Simulation summary

DFT-PBE predicts that cubic Hf₄Fe₂B (#227) has a unit-cell edge length a of 12.31 Å. DFT-PBE gives tetragonal WPt₃ (#139) a density of states within about 0.2 eV of the Fermi energy of 0.716 states/eV per atom and an average Fermi velocity of 4.115 10⁵ m/s. Experimentally, HfN (Fm-3m) has a C44 of 150 GPa (295 K, neutron scattering), a Poisson's ratio of 0.25 (cubic) and a Debye temperature of 421 K (B1, calorimetric, computed per mole of metal atoms, not per mole of all atoms, low-temperature specific heat). vdW-DF-cx predicts that rock-salt HfN (Fm-3m) has an elastic constant C44 of 117.5 GPa, a ν_H of 0.263, a longitudinal acoustic velocity (polycrystalline average) of 5.964 km s⁻¹, an aggregate shear-wave velocity V_S of 3.383 km s⁻¹ and a θ_D from the mean sound velocity of 495.6 K. DFT-PBEsol gives rhombohedral MgCoO₂ (#166) (under 2 GPa) a net magnetic moment μ of 0.8 μ_B/atom.